According to PBE, CdHgMg3Se5 [Imm2] has a mean atomic volume of 28 A^3/atom.
According to r2SCAN, AsGa7Sb6 [R3m] has a mean atomic volume of 28 A^3/atom.
According to PBEsol, CoRu2 [P-3m1] has a mean atomic volume of 12 A^3/atom.
In experiments on unstrained Ba4Bi3 (I-43d), the volume is 41.94 Å³/atom (diffraction). According to CHGNet 0.3.0 (machine-learned potential), Ba4Bi3 [I-43d] (under biaxial strain of +0.75% in the (111) plane) has a mean atomic volume of 45 A^3/atom.
At the PET-OMat-S (machine-learned potential) level, Ba4CaO15Zr5 [Cmmm] (-2% uniaxial deformation along [001]) shows a mean atomic volume of 15 A^3/atom.
According to SevenNet-0 (machine-learned potential), AsC2ClV4 [P-6m2] has a mean atomic volume of 13 A^3/atom.
At the PBEsol level, NbP [I4_1md] shows a mean atomic volume of 16 A^3/atom.
In the lab, unstrained PbTe (Fm-3m) shows a volume of 33.61 Å³/atom (298 K, diffraction). According to CHGNet 0.3.0 (machine-learned potential), rock-salt PbTe (+1.2% uniaxial deformation along [001]) has a mean atomic volume of 36 A^3/atom.
According to MS2, IrCuAl [F-43m] has a mean atomic volume of 15 A^3/atom.
According to r²SCAN+rVV10, C5Ge2Si5 [P3m1] (at 1 gigapascals) has a mean atomic volume of 12 A^3/atom.
According to SevenNet-l3i5+D3(BJ) (machine-learned potential), NiAs-type BaO [P63/mmc] (-2.4% uniaxial strain along [1-100]) has a mean atomic volume of 21 A^3/atom.
At the PBE level, Al4P2AsSb [Pmm2] shows a mean atomic volume of 24 A^3/atom.
According to PBEsol, TiSiC2 [R3m] (+0.8% uniaxial strain along [11-20]) has a mean atomic volume of 12 A^3/atom.
At the MACE-MPA-0 (machine-learned potential) level, Pt3RuGe2Si2 [Pm] shows a mean atomic volume of 16 A^3/atom.
According to MACE-MPA-0 (machine-learned potential), cubic AlP (under biaxial strain of -0.8% in the (111) plane) has a mean atomic volume of 20 A^3/atom.
According to r2SCAN, Au4Cu3PdSn4 [C2/m] (-3.6% uniaxial deformation along [001]) has a mean atomic volume of 18 A^3/atom.
At the PBE level, half-Heusler BiNiY shows a mean atomic volume of 23 A^3/atom.
At the PET-OMat-S (machine-learned potential) level, AlC2GeSc4 [P-6m2] (+1.5% uniaxial deformation along [0001]) shows a mean atomic volume of 18 A^3/atom.
At the PBEsol level, GeSiTi2 [C2/m] shows a mean atomic volume of 15 A^3/atom.
At the PBE level, RuNiAl2 [P4/mmm] shows a mean atomic volume of 13 A^3/atom.
According to PET-OMat-S (machine-learned potential), AgGdPt2Zn2 [Imm2] (under biaxial strain of +1.2% in the (001) plane) has a mean atomic volume of 18 A^3/atom.
According to PBEsol, O6PbSnTi2 [P4/mmm] (at 1.5 gigapascals) has a mean atomic volume of 12 A^3/atom.
When unstrained AlCu (C2/m) is measured, the volume is 14.03 Å³/atom (diffraction). According to r2SCAN, η2-AlCu (under biaxial strain of +2% in the (001) plane) has a mean atomic volume of 14 A^3/atom.
According to PBE, BrCTa4 [P4mm] has a mean atomic volume of 17 A^3/atom.